Calculated properties

Task: estimate the r2SCAN result for B2Be2Ti2Zr [Cmmm, #65].
Answer: total magnetic moment per atom 0.00 Bohr magnetons per atom

Q: What does r2SCAN give for H4Li7P [I4/mmm, #139]?
A: The formation energy from the elements is -0.54 eV atom⁻¹.

Task: estimate the r2SCAN result for Cl3INa2 [C2/m, #12].
Answer: mass per unit volume 2.85 g/cm3, decomposition energy ΔEd (compound minus competing phases) 23 meV per atom and cohesive energy per atom 2.66 eV atom⁻¹

Task: estimate the r2SCAN+rVV10 result for Cd2CsF6K [R32, #155].
Answer: mass per unit volume 5.00 g/cm3, decomposition energy ΔEd (compound minus competing phases) 15 meV per atom and cohesive energy per atom 3.71 eV atom⁻¹

Q: What does r2SCAN+U give for As2Fe2O7 [P1, #1]?
A: The computed bandgap is 1.62 eV.

Q: What does PBE give for alpha-calcium pentafluoroaluminate [C2/c, #15]?
A: The cell volume per atom is 13.6 Å^3/atom.
In experiments on it, the volume is 13.09 Å³/atom (diffraction).

Q: What does r2SCAN give for F5NiRb2 [P4/mmm, #123]?
A: The formation energy from the elements is -2.61 eV atom⁻¹.

Q: What does PBE give for magnesium tellurite [R-3, #148]?
A: The mass per unit volume is 3.76 g/cm3, the decomposition energy ΔEd (compound minus competing phases) is 12 meV per atom and the cohesive energy per atom is 4.38 eV atom⁻¹.